First-principles data

Calculations on tetragonal Ga3Co2Ir (P4/mmm, No. 123) with PBE yield a magnetization M of 0.10 μB/atom.
Calculations on tetragonal Cr3MoSr4O12 (P4/mmm, No. 123) with r2SCAN yield a magnetization M of 0.11 μB/atom.
Calculations on RuN (P-62m) (on the lattice of TaN) with PBE yield a magnetization M of 0.21 μB/atom.
With PBE, we obtain for monoclinic ordered FeGe0.5Si0.5 (P2_1, No. 4) a magnetization M of 0.50 μB/atom. As measured, FeGe0.5Si0.5 (alloy, P213) has a saturation moment per atom of 0.1 μB (polycrystal, spontaneous moment).
Calculations on cubic NaMoCs2F6 (Fm-3m, No. 225) (+2.4% biaxial strain in the (111) plane, other dimensions held) with optB86b-vdW yield a magnetization M of 0.30 μB/atom.
With PBE, we obtain for orthorhombic FeMg4Ca (Pmma, No. 51) a magnetization M of 0.00 μB/atom.
Calculations on NbFeB (P-62m) with PBE (remark: doubtful) yield a magnetization M of 0.04 μB/atom.
With PBE, we obtain for tetragonal FeCo3 (P4/mmm, No. 123) (remark: not the ground state) a magnetization M of 1.00 μB/atom.
Calculations on hexagonal ZnFe2Cs3F9 (P6_3/mmc, No. 194) with r2SCAN yield a magnetization M of 0.00 μB/atom.
Calculations on tetragonal Hf4Mn4Ge7 (I4/mmm, No. 139) with PBE yield a magnetization M of 0.43 μB/atom.
Calculations on trigonal SrGe2V2O8 (P-3c1, No. 165) with PBE+U yield a magnetization M of 0.31 μB/atom.
With PBE, we obtain for cubic Fe (Im-3m, No. 229) (+0.8% biaxial strain in the (001) plane) a magnetization M of 2.09 μB/atom. As measured, unstrained Fe (bcc, Im-3m) has a saturation moment per atom of 2.2 μB.
Calculations on Hf2CrN3 (P-3m1) with PBE yield a magnetization M of 0.35 μB/atom.
Calculations on trigonal NiFe2 (P-3m1, No. 164) with PW91 yield a magnetization M of 1.98 μB/atom.
With PBEsol, we obtain for tetragonal Cu3Ir3V2 (P-4m2, No. 115) a magnetization M of 0.18 μB/atom.
Calculations on rhombohedral FeBiO3 (R3c, No. 161) (+2% biaxial strain in the (10-10) plane) with r2SCAN yield a magnetization M of 0.88 μB/atom. As measured, FeBiO3 (perovskite) has a saturation moment per atom of 0.01 μB (in a saturating field, 5 K, weak ferromagnetism of canted antiferromagnet, epitaxial film, SQUID magnetometry).
With r²SCAN+rVV10, we obtain for trigonal Mn3CdS4 (P-3m1, No. 164) (at 1.5 GPa) a magnetization M of 0.62 μB/atom.
With r2SCAN, we obtain for tetragonal Sn2Mn (I4/mcm, No. 140) a magnetization M of 0.90 μB/atom.
Calculations on cubic VRhBa2O6 (Fm-3m, No. 225) with PBE+U yield a magnetization M of 0.00 μB/atom.
Calculations on monoclinic VHf2N3 (P2_1/m, No. 11) with HSE06 yield a magnetization M of 0.35 μB/atom.
With PBE, we obtain for hexagonal FeCaSi (P6_3/mmc, No. 194) a magnetization M of 0.38 μB/atom.
With optB86b-vdW, we obtain for cubic FeMn (Pm-3m, No. 221) a magnetization M of 1.52 μB/atom.
With PBE, we obtain for orthorhombic VNbP (Pnma, No. 62) a magnetization M of 0.00 μB/atom.
With LDA, we obtain for PdNi2 (P63/mmc) (at 7.5 GPa) a magnetization M of 0.42 μB/atom.
With r2SCAN, we obtain for orthorhombic CrY3O6 (Cmc2_1, No. 36) a magnetization M of 0.30 μB/atom.
With RPBE, we obtain for cubic MoMnBa2O6 (Fm-3m, No. 225) (+1.5% biaxial strain in the (001) plane) a magnetization M of 0.39 μB/atom.
Calculations on tetragonal MnSrSbF (P4/nmm, No. 129) (+1.5% biaxial strain in the (001) plane, other dimensions held) with r2SCAN yield a magnetization M of 0.00 μB/atom.
Calculations on MnFeNi6 (Fm-3m) (-2.25% biaxial strain in the (001) plane) with PBEsol yield a magnetization M of 1.20 μB/atom.
Calculations on tetragonal PdFe4 (I4/mmm, No. 139) (on the lattice of Fe4Ni) with PBE yield a magnetization M of 2.00 μB/atom.
With HSEsol, we obtain for Pb2LaIrO6 (R-3) a magnetization M of 0.20 μB/atom.
Calculations on trigonal Mn4Mg2S5Se (P3m1, No. 156) with PBE yield a magnetization M of 1.67 μB/atom.
Calculations on monoclinic VMnAs2Br2 (Pm, No. 6) (at 1 GPa) with PBEsol yield a magnetization M of 0.64 μB/atom.